Simulation summary

Task: estimate the LDA result for B2 Ga1 N2 P1 in #156 (at 5 GPa) (remark: without LO-TO splitting).
Answer: highest-frequency Γ mode without LO–TO splitting 1129 cm⁻¹

Task: estimate the GFN1-xTB (tight binding) result for C1 Ge3 Si2 in #156 (remark: without LO-TO splitting).
Answer: highest-frequency Γ mode without LO–TO splitting 522 cm⁻¹

Q: What does PBEsol give for NaTaN2 in R-3m (+4.5% biaxial strain in the (0001) plane) (remark: without LO-TO splitting)?
A: The highest-frequency Γ mode without LO–TO splitting is 614 cm⁻¹.

Q: What does PET-OMat-S (machine-learned potential) give for In2 P1 Sb1 in #115 (under +1.2% shear between [100] and [001]) (remark: without LO-TO splitting)?
A: The highest-frequency Γ mode without LO–TO splitting is 264 cm⁻¹.

Q: What does MACE-MPA-0 (machine-learned potential) give for Hf1 Si4 Ta5 Zr2 in #35 (remark: without LO-TO splitting)?
A: The highest-frequency Γ mode without LO–TO splitting is 315 cm⁻¹.

Task: estimate the PBEsol result for Cd2HgTe3 in I-4m2 (-2.4% biaxial strain in the (001) plane, other dimensions held) (remark: without LO-TO splitting).
Answer: highest-frequency Γ mode without LO–TO splitting 160 cm⁻¹

Task: estimate the PBEsol result for tungsten trisulphide in #221 (remark: without LO-TO splitting).
Answer: highest-frequency Γ mode without LO–TO splitting 381 cm⁻¹

Q: What does PET-MAD-S 1.6 (machine-learned potential) give for palladium ditelluride in #164 (at 6 GPa) (remark: without LO-TO splitting)?
A: The highest-frequency Γ mode without LO–TO splitting is 191 cm⁻¹.

Q: What does LDA give for B1 In1 N2 in #115 (uniaxial [110] strain of +1%) (remark: without LO-TO splitting)?
A: The highest-frequency Γ mode without LO–TO splitting is 893 cm⁻¹.

Task: estimate the PET-OMAD-S (machine-learned potential) result for Cd1 Hg4 Sn1 Sr2 in #166 (remark: without LO-TO splitting).
Answer: highest-frequency Γ mode without LO–TO splitting 125 cm⁻¹

Task: estimate the PBEsol result for β-silicon nitride (remark: without LO-TO splitting).
Answer: highest-frequency Γ mode without LO–TO splitting 1040 cm⁻¹
When it is measured, the highest zone-centre phonon is 1045 cm⁻¹ (beta, ceramic, 300 K, micro-Raman).

Task: estimate the PBEsol result for aluminium phosphate in #82 (remark: without LO-TO splitting).
Answer: highest-frequency Γ mode without LO–TO splitting 1093 cm⁻¹

Task: estimate the LDA result for Ge3 Si7 in #8 (remark: without LO-TO splitting).
Answer: highest-frequency Γ mode without LO–TO splitting 500 cm⁻¹
Experimentally, Ge3 Si7 (alloy, Fd-3m) has a highest zone-centre phonon of 499 cm⁻¹ (film, Raman).

Task: estimate the MACE-MPA-0+D3(BJ) (machine-learned potential) result for Cd2 Hg1 S3 in #44 (-2.25% biaxial (001) strain at constant perpendicular cell length) (remark: without LO-TO splitting).
Answer: highest-frequency Γ mode without LO–TO splitting 301 cm⁻¹

Q: What does PBEsol give for zirconium mononitride in #194 (remark: without LO-TO splitting)?
A: The highest-frequency Γ mode without LO–TO splitting is 643 cm⁻¹.

Q: What does PBE+D3 give for B1 Ga1 P2 in #160 (+1.6% equibiaxial strain in (0001)) (remark: without LO-TO splitting)?
A: The highest-frequency Γ mode without LO–TO splitting is 721 cm⁻¹.

Task: estimate the MACE-MPA-0 (machine-learned potential) result for Hg1 Mg2 S1 Se2 in #44 (remark: without LO-TO splitting).
Answer: highest-frequency Γ mode without LO–TO splitting 310 cm⁻¹

Q: What does PBEsol give for Co1 Mo1 Si1 in #216 (remark: without LO-TO splitting)?
A: The highest-frequency Γ mode without LO–TO splitting is 331 cm⁻¹.

Task: estimate the SevenNet-0 (machine-learned potential) result for Cd3Al2O6 in R3m (remark: without LO-TO splitting).
Answer: highest-frequency Γ mode without LO–TO splitting 583 cm⁻¹

Task: estimate the r2SCAN+D3(BJ)-ATM result for SbI3Cl8 in P-1 (remark: without LO-TO splitting).
Answer: highest-frequency Γ mode without LO–TO splitting 356 cm⁻¹

Task: estimate the PBE result for Al2 B1 In3 N6 in #157 (uniaxial [0001] strain of +1%) (remark: without LO-TO splitting).
Answer: highest-frequency Γ mode without LO–TO splitting 867 cm⁻¹

Task: estimate the GFN1-xTB (tight binding) result for rock-salt TiN in Fm-3m (+2% uniaxial strain along [001], other dimensions held) (remark: without LO-TO splitting).
Answer: highest-frequency Γ mode without LO–TO splitting 287 cm⁻¹

Task: estimate the PBE+D3(BJ) result for Li1 S6 Ti3 in #164 (remark: without LO-TO splitting).
Answer: highest-frequency Γ mode without LO–TO splitting 433 cm⁻¹

Task: estimate the PET-OMat-S (machine-learned potential) result for Ni3 Si1 Sn3 in #8 (remark: without LO-TO splitting).
Answer: highest-frequency Γ mode without LO–TO splitting 276 cm⁻¹

Q: What does PBEsol give for C4 Nb2 Ta1 Ti1 in #10 (uniaxial [010] strain of +3.6%) (remark: without LO-TO splitting)?
A: The highest-frequency Γ mode without LO–TO splitting is 719 cm⁻¹.

Q: What does PET-MAD-S 1.6 (machine-learned potential) give for In3 La5 in #193 (remark: without LO-TO splitting)?
A: The highest-frequency Γ mode without LO–TO splitting is 117 cm⁻¹.

Q: What does MACE-MPA-0 (machine-learned potential) give for In1 Li2 O4 Sc1 in #164 (remark: without LO-TO splitting)?
A: The highest-frequency Γ mode without LO–TO splitting is 856 cm⁻¹.

Q: What does PET-MAD-S 1.6 (machine-learned potential) give for Al1 Ga3 N2 P2 in #156 (remark: without LO-TO splitting)?
A: The highest-frequency Γ mode without LO–TO splitting is 655 cm⁻¹.

Task: estimate the PET-MAD-S 1.6 (machine-learned potential) result for wurtzite gallium(III) arsenide in #186 (remark: without LO-TO splitting).
Answer: highest-frequency Γ mode without LO–TO splitting 260 cm⁻¹
Experiment gives GaAs (P63mc) a highest zone-centre phonon of 267 cm⁻¹ (nanostructure, Raman scattering at room temperature).

Task: estimate the PBE result for Hf1 O3 Sn1 in #221 (remark: without LO-TO splitting).
Answer: highest-frequency Γ mode without LO–TO splitting 552 cm⁻¹

Q: What does PBE+D3(BJ) give for trigonal Se in P3121 (remark: doubtful: it relaxed to a cell whose proportions differ from the given one's by over 8%; without LO-TO splitting)?
A: The highest-frequency Γ mode without LO–TO splitting is 203 cm⁻¹.
When it is measured, the highest zone-centre phonon is 237 cm⁻¹ (trigonal selenium, single crystal, A1, Raman).

Task: estimate the r2SCAN+rVV10 result for ScCl3 in R-3 (+1.5% biaxial strain in the (0001) plane) (remark: without LO-TO splitting).
Answer: highest-frequency Γ mode without LO–TO splitting 350 cm⁻¹